First-principles data

scandium gallium aluminum sulfide Sc₂GaAlS₆ (R3), ε_[0001] = -2%, uniaxial; GGA-PBEsol; lattice parameter a 6.328 Å; cell parameter along the c axis 16.45 Å; mass density 3.310 g/cm3; mean nearest-neighbour distance 2.406 Å; shortest center-to-vertex distance in the Ga coordination polyhedron 2.378 Å; longest Ga–neighbour distance in the first coordination sphere 2.606 Å
Ni₃CoGe₂Si₂ (Pm), ε_biax = +2.25% in the (001) plane; GGA-PBEsol; lattice parameter a 5.403 Å; b lattice parameter 3.337 Å; cell parameter along the c axis 5.600 Å; mass density 7.178 g/cm3; mean nearest-neighbour distance 2.304 Å; shortest center-to-vertex distance in the Ni coordination polyhedron 2.293 Å
SnSiO₄ (Cc), ε_[010] = +1.2%, uniaxial; r²SCAN; lattice parameter a 9.617 Å; b lattice parameter 5.091 Å; cell parameter along the c axis 8.883 Å; mass density 3.535 g/cm3; mean nearest-neighbour distance 1.671 Å; shortest center-to-vertex distance in the Si coordination polyhedron 1.607 Å
In₂CTe (R3̄m); GGA-PBE; lattice parameter a 3.692 Å; cell parameter along the c axis 21.28 Å; mass density 7.321 g/cm3; mean nearest-neighbour distance 2.629 Å; shortest center-to-vertex distance in the In coordination polyhedron 2.450 Å; longest In–neighbour distance in the first coordination sphere 2.450 Å
cuprous aluminum tetrachloride (CuAlCl₄) (P4̄2c); GGA-PBEsol; lattice parameter a 5.400 Å; cell parameter along the c axis 9.876 Å; mass density 2.679 g/cm3; mean nearest-neighbour distance 2.181 Å; shortest center-to-vertex distance in the Cl coordination polyhedron 2.158 Å; longest Cl–neighbour distance in the first coordination sphere 2.297 Å; vs measured: a = 5.441, c = 10.113 Å (single crystal, single-crystal X-ray diffraction)
intermetallic AgInAu₂Sn (P3m1); GGA-PBE; lattice parameter a 4.616 Å; cell parameter along the c axis 6.120 Å; mass density 10.81 g/cm3; mean nearest-neighbour distance 2.813 Å; shortest center-to-vertex distance in the Au coordination polyhedron 2.780 Å; longest Au–neighbour distance in the first coordination sphere 3.481 Å
NiWMo2 (Cmm2), +0.8% uniaxial strain along [100]; GGA-PBEsol; lattice parameter a 3.244 Å; b lattice parameter 4.208 Å; cell parameter along the c axis 8.353 Å; mass density 12.65 g/cm3; mean nearest-neighbour distance 2.560 Å; shortest center-to-vertex distance in the Ni coordination polyhedron 2.526 Å
potassium bismuth niobium sulfide K₂BiNbS₆ (P4/m), under an applied pressure of 6 GPa; GGA-PBE; lattice parameter a 6.434 Å; cell parameter along the c axis 5.376 Å; mass density 4.271 g/cm3; mean nearest-neighbour distance 2.530 Å; ⟨d⟩ from the Bi site to its 6 NNs 2.718 Å
ruthenium nickel silicide RuNiSi₂ (P2₁), ε_biax = -3.6% in the (001) plane; GGA-PBEsol; lattice parameter a 4.395 Å; b lattice parameter 4.436 Å; cell parameter along the c axis 4.737 Å; mass density 7.764 g/cm3; mean nearest-neighbour distance 2.321 Å; shortest center-to-vertex distance in the Ni coordination polyhedron 2.331 Å
hafnium zirconium titanium nitride HfZrTiN₃ (Imm2), ε_[100] = -0.8%, uniaxial; r²SCAN; lattice parameter a 3.135 Å; b lattice parameter 4.470 Å; cell parameter along the c axis 9.502 Å; mass density 8.969 g/cm3; mean nearest-neighbour distance 2.199 Å; shortest center-to-vertex distance in the Zr coordination polyhedron 2.235 Å
barium yttrium manganese oxide BaY₂MnO₅ (Immm), ε_[100] = -1.6%, uniaxial; GGA-PBEsol; lattice parameter a 3.697 Å; b lattice parameter 5.749 Å; cell parameter along the c axis 11.48 Å; mass density 6.125 g/cm3; mean nearest-neighbour distance 2.206 Å; shortest center-to-vertex distance in the Y coordination polyhedron 2.227 Å
KLaCrO3 (C2), +0.8% biaxial strain in the (001) plane; GGA-PBEsol; lattice parameter a 5.309 Å; b lattice parameter 12.48 Å; cell parameter along the c axis 3.568 Å; mass density 5.272 g/cm3; mean nearest-neighbour distance 2.109 Å; shortest center-to-vertex distance in the Cr coordination polyhedron 1.927 Å
rubidium yttrium cadmium nitride RbYCdN₂ (P4̄m2); GGA-PBEsol; lattice parameter a 4.161 Å; cell parameter along the c axis 6.601 Å; mass density 4.573 g/cm3; mean nearest-neighbour distance 2.466 Å
rhombohedral perovskite cesium germanium bromide; GGA-PBEsol; lattice parameter a 7.735 Å; cell parameter along the c axis 9.533 Å; mass density 4.490 g/cm3; mean nearest-neighbour distance 2.883 Å; vs measured: a = 7.905, c = 9.976 Å (powder X-ray diffraction)
W₂S₃Se (P3m1); PBE+D3(BJ); lattice parameter a 3.184 Å; cell parameter along the c axis 12.29 Å; mass density 8.352 g/cm3; mean nearest-neighbour distance 2.430 Å; shortest center-to-vertex distance in the W coordination polyhedron 2.406 Å; longest W–neighbour distance in the first coordination sphere 2.527 Å
TiSe2, sheet; GGA-PBE; lattice parameter a 3.539 Å; mean nearest-neighbour distance 2.565 Å; vertical height h between the lowest and highest atoms 3.102 Å; shortest center-to-vertex distance in the Ti coordination polyhedron 2.565 Å; longest Ti–neighbour distance in the first coordination sphere 2.565 Å
Sn₃V₂S₈Se₂ (P3m1), ε_biax = +1.5% in the (0001) plane; PBE+D3(BJ); lattice parameter a 3.611 Å; cell parameter along the c axis 27.88 Å; mass density 4.603 g/cm3; mean nearest-neighbour distance 2.529 Å; shortest center-to-vertex distance in the Sn coordination polyhedron 2.565 Å; longest Sn–neighbour distance in the first coordination sphere 2.670 Å
In₄PN₃ (P4̄3m); GGA-PBE; lattice parameter a 5.279 Å; mass density 6.007 g/cm3; mean nearest-neighbour distance 2.263 Å
zinc sulfide (ZnS) (P3m1); GGA-PBEsol; lattice parameter a 3.788 Å; cell parameter along the c axis 30.96 Å; mass density 4.205 g/cm3; mean nearest-neighbour distance 2.320 Å; minimum distance from Zn to any other atom 2.319 Å; vs measured: ZnS (phase not stated): density 4.09 g/cm³ (300 K)
Ruddlesden-Popper barium orthostannate (I4/mmm), ε_biax = -1.2% in the (001) plane; GGA-PBE; lattice parameter a 4.160 Å; cell parameter along the c axis 13.52 Å; mass density 6.494 g/cm3; mean nearest-neighbour distance 2.258 Å; shortest center-to-vertex distance in the Sn coordination polyhedron 2.080 Å; longest Sn–neighbour distance in the first coordination sphere 2.099 Å; vs measured: Ba2SnO4 (I4/mmm): density 6.4 g/cm³ (nanostructure, experimental, nanocrystalline powder, hydrostatic in toluene); unstrained Ba2SnO4 (I4/mmm): a = 4.141, c = 13.283 Å (powder)
SnC3 (P-4m2), +1.6% uniaxial strain along [001]; GGA-PBE; lattice parameter a 2.970 Å; cell parameter along the c axis 4.740 Å; mass density 6.145 g/cm3; mean nearest-neighbour distance 1.812 Å; shortest center-to-vertex distance in the Sn coordination polyhedron 2.134 Å; longest Sn–neighbour distance in the first coordination sphere 2.134 Å
Ta4NbVC2N4 (P3m1); GGA-PBE; lattice parameter a 2.962 Å; cell parameter along the c axis 17.06 Å; mass density 12.14 g/cm3; mean nearest-neighbour distance 2.204 Å
Nb₄AsP₃ (C2); GGA-PBE; lattice parameter a 4.776 Å; b lattice parameter 11.50 Å; cell parameter along the c axis 4.776 Å; mass density 6.831 g/cm3; mean nearest-neighbour distance 2.548 Å; β (conventional cell) 90.42 deg
Cs2PbSnF6 (P4/mmm); r²SCAN; lattice parameter a 4.789 Å; cell parameter along the c axis 9.549 Å; mass density 5.351 g/cm3; mean nearest-neighbour distance 2.570 Å